- CsSrP in P4/nmm: hybrid DFT (HSE06) calculated bandgap 1.88 eV
- CaMnSi in P4/nmm: DFT (r2SCAN) in-plane strain for the best match to the Fe(001) substrate without symmetry breaking 3.4 %, smallest commensurate supercell area on Fe(001) with at most 2% strain 140 Å², lattice mismatch strain with Fe(001) for the best simple match that retains symmetry 3.4 %, epitaxial strain on Fe(001) (best simple match) 3.4 %
- FeF3 in R32: r²SCAN+U mean atomic volume 12.4 Å3/atom; vs measured: FeF3 (R-3c): volume = 12.98 Å³/atom (diffraction)
- AlOF in I4/mmm: DFT (r2SCAN) ρ 3.42 g/cm³, decomposition energy ΔE_d (compound minus competing phases) 32 meV atom⁻¹, crystal binding energy relative to isolated atoms 5.96 eV/atom
- NaMn2GaO4 in Pmn21: DFT (r2SCAN) mean atomic volume 13.1 Å3/atom
- BaSr2SiO5 in I4/mcm: DFT (r2SCAN) net magnetization 0.00 μB/atom
- HfRh in Pm-3m: DFT (PBEsol) ΔH_f -0.82 eV/atom; vs measured: formation enthalpy = -191.6 kJ/mol (experimental value quoted from Topor and Kleppa)
- Cr3MoO6 in R-3: r²SCAN+U largest atom-resolved magnetic moment 2.43 μB, saturation magnetization 0.00 T, magnetic energy difference ΔE = E_other − E_FM (lowest-energy other order) -126 meV per magnetic atom